Calculated properties

compound  space group  system  measured  method  remark  result
CsKH6SnO6  R3  +3% biaxial strain in the (0001) plane, other dimensions held  -  MACE-MPA-0 (machine-learned potential)  -  strain-induced change in total energy 3.102 meV/atom; mean in-plane stress σ$_∥$ (positive = tensile) 1.193 GPa
indium(III) antimonide  -  +1% biaxial strain in the (001) plane  unstrained InSb (zinc blende, F-43m): band gap 0.17 eV (300 K, FTIR transmittance)  PBE  -  computed band gap E$_g$ 0.00 eV
Ga$_4$In$_3$P$_7$  No. 160  -4.5% biaxial strain in the (0001) plane  -  GFN1-xTB (tight binding)  -  strain-induced change in total energy 45.06 meV/atom; mean in-plane stress σ$_∥$ (positive = tensile) -7.130 GPa
Pt$_3$TaSe$_8$  No. 10  +2.4% biaxial strain in the (100) plane  -  PBE+D3(BJ)  doubtful: the average over energy may be far from the value at the Fermi level itself, and can even change the other way  density of electronic states g(E) within roughly 0.4 eV on either side of the Fermi level 0.385 states/eV per atom
TiLi$_2$TeO$_6$  No. 146  -  -  MACE-MPA-0+D3(BJ) (machine-learned potential)  -  compression modulus 138 GPa
MoHfS$_4$  -  free-standing 2D crystal, +1.5% biaxial strain in its plane  -  PBE+SOC  -  computed band gap E$_g$ 0.00 eV
K$_3$B$_2$Ta$_2$NbO$_{12}$  No. 38  -  -  r2SCAN  -  CBM effective mass 0.65 m_e
lithium fluoride  -  at 5 GPa  LiF (Fm-3m) at ambient pressure: band gap 14.2 eV  PBE0@PBE  -  computed band gap E$_g$ 13.04 eV